crystal & space group & case & theory & remark & result & experimental value \\
\hline
Mo$_{3}$W$_{4}$ & R-3m & - & MACE-MPA-0 (machine-learned potential) & - & K$_{0}$ 344 GPa & - \\
Pd$_{3}$La$_{2}$ & Immm & - & r2SCAN & - & formation energy from the elements -0.8 eV atom⁻¹ & - \\
Co$_{3}$Ag$_{3}$SeS$_{5}$ & Cm & - & r²SCAN+rVV10 & - & cell volume per atom 17 Å³/atom & - \\
PdNb$_{2}$Ti$_{3}$ & P4/mmm & - & PBEsol+SOC & doubtful: it includes the strain energy of another functional's geometry & formation energy from the elements -0.2 eV atom⁻¹ & - \\
Ni3InAl2 & P4/mmm & - & HSE06 & - & lowest Γ-point phonon frequency excluding acoustic modes (imaginary reported as negative) 103.9 1/cm & - \\
Hg$_{3}$BeS$_{4}$ & P-43m & - & HSE12 & - & calculated E$_{g}$ (direct) 1.847 eV; hole effective mass (harmonic mean over directions) 0.850 m₀ & - \\
Zn$_{2}$CuLa & R3m & - & HSE06 & - & DOS within ~0.2 eV of E$_{F}$ 0.639 states/eV per atom; ⟨v$_{F}$⟩ 4.550 10⁵ m/s & - \\
Ru$_{2}$SrO$_{6}$ & P-31m & ε$_{biax}$ = -4.5% in the (0001) plane & r2SCAN & - & a-axis lattice constant 5.021 Å; cell length c 5.465 Å; D$_{calc}$ 5.368 g/cm³; average nearest-neighbor distance ⟨d$_{NN}$⟩ 1.979 Å; shortest center-to-vertex distance in the O coordination polyhedron 1.914 Å; longest O bond length in the first coordination shell 1.914 Å & unstrained Ru2SrO6 (P-31m): a = 5.201, c = 5.23 Å (293 K, X-ray powder diffraction) \\
CuCd$_{2}$MgO$_{4}$ & R3m & - & LDA+U & - & magnetic moment per atom 0.1 μ_B/atom & - \\
CuBS2 & I-42d & - & PBEsol & - & cell volume per atom 14 Å³/atom & - \\
Mo$_{2}$WTiSi$_{8}$ & Pmmm & - & HSE06 & - & formation energy from the elements -0.5 eV atom⁻¹ & - \\
ZnPb$_{2}$MgTe$_{4}$ & R3m & - & r2SCAN & - & cell volume per atom 38 Å³/atom & - \\